Computed values

vdW-DF2 gives Ca substituting for Ba in Ba2ZrPbO6 [Fm-3m] (1 in 8) a theoretical largest Eg near the Fermi energy of 2.295 eV and a theoretical highest occupied to lowest unoccupied eigenvalue gap of 2.295 eV.
Experimentally, GaInO4Zn (R-3m) has a band gap of 3.27 eV (powder, optical gap). B3LYP predicts that GaInO4Zn [R3m] has a theoretical largest Eg near the Fermi energy of 3.308 eV and a theoretical highest occupied to lowest unoccupied eigenvalue gap of 3.308 eV.
DFT (PBE) predicts that GeSi3 [P3m1] has a theoretical largest Eg near the Fermi energy of 0.426 eV and a theoretical highest occupied to lowest unoccupied eigenvalue gap of 0.426 eV.
HSE06 hybrid DFT predicts that Al6C3N2 [R-3m] (remark: doubtful) has a theoretical largest Eg near the Fermi energy of 0.245 eV.